crystal & symmetry & case & method & volume [Å³/atom] & experiment \\
\hline
Sr₇Mn₄O₁₅ & P2₁/c, no. 14 & - & r²SCAN+U+rVV10 & 12.9 & - \\
NiSi₆₄ & R-3m, no. 166 & - & r²SCANh & 19.9 & - \\
Sr₃Hg₂Sn₃ & Cmcm, no. 63 & - & r²SCAN & 30.4 & - \\
Ce₂Co₁₂P₇ & P-6, no. 174 & - & r²SCAN & 12.1 & - \\
In₂₆CN₂₇ & F-43m, no. 216 & - & r²SCANh & 15.0 & - \\
Hf₆RuMo₁₁O₄₈ & Cm, no. 8 & - & r²SCAN+rVV10 & 15.0 & - \\
ordered Hf₀.₅Zr₀.₅O₂ & P2₁/c, no. 14 & - & r²SCAN & 11.7 & - \\
cubic CaTiO₃ & - & - & HSE & 11.3 & CaTiO3 (Pnma): volume 11.17 Å³/atom (298 K, diffraction) \\
Ni4Ir3 & I4/mmm & - & r²SCAN & 12.3 & - \\
ZrIr₂Si₂ & P4/nmm, no. 129 & - & r²SCAN & 15.7 & - \\
Co₁₂Al₃₆Cl & Cm, no. 8 & non-spin-polarized & r²SCAN & 14.2 & - \\
NiCd & Fd-3m, no. 227 & - & r²SCAN & 15.2 & volume 15.39 Å³/atom (diffraction) \\
VMo₂O₆ & P4₂/mnm, no. 136 & - & r²SCAN+rVV10 & 10.6 & - \\
rock-salt VH & Fm-3m, no. 225 & - & r²SCAN & 7.5 & - \\
MgAg2Au & I4/mmm & - & r²SCAN & 17.4 & - \\
CaIn2O4 & Fd-3m & - & r²SCAN & 14.3 & - \\
Bi₂Te₂O₇ & C2/m, no. 12 & - & HSE & 17.6 & - \\
AgHg₂GaTe₄ & I-42m, no. 121 & - & r²SCAN+rVV10 & 32.5 & - \\
Rb₂ZnSnTe₄ & I-42m, no. 121 & - & HSE & 36.5 & - \\
Mg₄TiN₄ & Cmcm, no. 63 & - & r²SCAN+rVV10 & 12.1 & - \\
Bi₂Sn₂Se₅ & P-3m1, no. 164 & - & HSE06+D3 & 26.7 & - \\
Ir8As23Se & Pm & - & r²SCAN & 19.4 & - \\
UPt4 & Imma & - & r²SCAN & 17.6 & - \\
Zr₄Zn₂S & Fd-3m, no. 227 & - & r²SCAN & 19.6 & - \\
AgZn₂GaSe₄ & I-42m, no. 121 & - & r²SCAN & 23.8 & - \\
Cr₁₂P₇ & P-6, no. 174 & - & r²SCAN+rVV10 & 12.5 & - \\
Cr3N & P6322 & - & GGA-PBEsol & 9.9 & - \\
Cu₁₆FeGa₁₅Se₂₄S₈ & P1, no. 1 & - & r²SCAN & 20.9 & - \\
monoclinic BaSi₂O₅ & - & - & r²SCAN & 15.3 & volume 15.19 Å³/atom (diffraction) \\
TbAuIn₂ & Cmcm, no. 63 & - & r²SCAN & 22.9 & - \\
BiIn28Ga3O48 & P-1 & - & r²SCAN & 12.9 & - \\
AgMnF₆ & P-1, no. 2 & - & r²SCAN+U & 12.7 & - \\